We ran GGA-PBE on Heusler LuCu2In (space group Fm-3m) and found that its lattice constant a is 6.563 Å. As measured, LuCu2In (Fm-3m) has a = 6.509 Å (MnCu2Al type). When TiMo3CN3 (space group P3m1) is calculated with GGA-PBEsol, the lattice constant a is 2.853 Å and the lattice constant c is 11.16 Å. When an antimony-for-tellurium substitution (Sb_Te) in 2H-tungsten ditelluride (space group P63/mmc) (1 of 16 replaced) is calculated with rev-vdW-DF2, the lattice constant a is 3.548 Å, the lattice constant c is 13.84 Å and the change in volume per atom is -1.267 %. When wurtzite cadmium sulfide (space group P63mc) is calculated with GGA-PBEsol, the lattice constant a is 4.131 Å, the lattice constant c is 6.721 Å, the density is 4.832 g/cm³, the mean distance to the nearest neighbour is 2.525 Å and the shortest distance between two atoms is 2.525 Å. In experiments on it, a = 4.136, c = 6.713 Å (hexagonal) and the density is 4.82 g/cm³ (greenockite, hexagonal). When SrTaO3 (space group R-3m) is calculated with r²SCAN, the lattice constant a is 5.700 Å, the lattice constant c is 6.984 Å, the density is 8.024 g/cm³, the mean distance to the nearest neighbour is 2.183 Å and the mean distance from Ta to its 6 nearest neighbours is 2.016 Å. We ran GGA-PBEsol on Rb3As5O9 (space group P31m) and found that its lattice constant a is 8.346 Å and its lattice constant c is 5.830 Å. When LaCuOS (space group P4/nmm) is calculated with GGA-PBEsol, the lattice constant a is 3.939 Å and the lattice constant c is 8.380 Å. In the lab, it shows a = 3.994, c = 8.521 Å. When an arsenic-for-antimony substitution (As_Sb) (next to 3 Ga and 1 In) in CuPt-ordered InGaSb2 (1 of 14 replaced) is calculated with DFT-LDA, the lattice constant a is 4.403 Å, the lattice constant c is 21.66 Å, the mean distance from the doped site to its 4 nearest neighbours is 2.554 Å and the change in volume per atom is -1.459 %. When CdI2-type platinum diselenide (biaxially strained by -2% in the (0001) plane) is calculated with PBE+D3(BJ), the lattice constant a is 3.696 Å and the lattice constant c is 4.972 Å. In experiments on unstrained PtSe2 (CdI2 type (C6), P-3m1), a = 3.72, c = 5.06 Å. We ran r²SCAN on a silicon-for-hafnium substitution (Si_Hf) (site 1 of 2) in Hf3ZrO8 (space group I-42m) (1 of 6 replaced) and found that its lattice constant a is 5.006 Å, its lattice constant c is 10.44 Å, its mean distance from the doped site to its 4 nearest neighbours is 1.677 Å and its change in volume per atom is -1.175 %. When a mercury-for-gallium substitution (Hg_Ga) (4-fold site) in monoclinic gallium oxide (25% Hg doping) is calculated with GGA-PBEsol, the lattice constant a is 12.58 Å, the lattice constant b is 3.052 Å, the lattice constant c is 6.026 Å, the mean distance from the doped site to its 4 nearest neighbours is 2.161 Å and the change in volume per atom is 7.428 %. We ran GGA-PBE on GaAlNAs (space group R3m) and found that its lattice constant a is 3.625 Å, its lattice constant c is 18.07 Å, its density is 4.496 g/cm³, its mean distance to the nearest neighbour is 2.077 Å and its shortest distance between two atoms is 1.885 Å.